{"compound": "TiNb₂", "space_group": "Fd3̄m", "system": "in the unit cell of TiW₂", "method": "DFT-r2SCAN", "remark": "doubtful", "electron-phonon coupling constant λ": 1.429, "electrons' mean free path at 300 K [nm]": 1.056}
{"compound": "TaW2Ru", "space_group": "C2/m", "method": "DFT-r2SCAN", "electron-phonon coupling constant λ": 0.608, "electrons' mean free path at 300 K [nm]": 5.507}
{"compound": "MoTaW4", "space_group": "Cmmm", "method": "DFT-r2SCAN", "electron-phonon coupling constant λ": 0.210, "electrons' mean free path at 300 K [nm]": 22.26}
{"compound": "YZn₂AlSi", "space_group": "Imm2", "method": "DFT-r2SCAN", "electron-phonon coupling constant λ": 0.294, "electrons' mean free path at 300 K [nm]": 8.750}
{"compound": "TiW₂Pt", "space_group": "Ama2", "method": "DFT-r2SCAN", "remark": "doubtful", "electron-phonon coupling constant λ": 1.278, "electrons' mean free path at 300 K [nm]": 1.453}
{"compound": "Mg2YAg", "space_group": "F-43m", "method": "DFT-r2SCAN", "electron-phonon coupling constant λ": 0.279, "electrons' mean free path at 300 K [nm]": 8.700}
{"compound": "ZrTiNb₂N₂", "space_group": "Pm", "method": "DFT-r2SCAN", "electron-phonon coupling constant λ": 0.300, "electrons' mean free path at 300 K [nm]": 6.306}
{"compound": "RuB₂", "space_group": "Pmmn", "system": "under biaxial strain of +1% in the (010) plane, other dimensions fixed", "method": "DFT-r2SCAN", "electron-phonon coupling constant λ": 0.414, "electrons' mean free path at 300 K [nm]": 8.011, "experiment": "unstrained RuB2 (Pmmn): electron–phonon coupling constant 0.37 (polycrystal, by McMillan's formula, McMillan formula)"}
{"compound": "MgSc₂In", "space_group": "Cmcm", "method": "DFT-r2SCAN", "electron-phonon coupling constant λ": 0.153, "electrons' mean free path at 300 K [nm]": 9.026}
{"compound": "Ti₃InO", "space_group": "Cmmm", "method": "DFT-r2SCAN", "electron-phonon coupling constant λ": 0.350, "electrons' mean free path at 300 K [nm]": 3.545}
{"compound": "MgAgSn", "space_group": "F-43m", "method": "DFT-r2SCAN", "electron-phonon coupling constant λ": 0.324, "electrons' mean free path at 300 K [nm]": 16.15}
{"compound": "CaScNi₂Al₄", "space_group": "Amm2", "system": "in the unit cell of YScNi₂Al₄", "method": "DFT-PBEsol", "electron-phonon coupling constant λ": 0.313, "electrons' mean free path at 300 K [nm]": 6.689}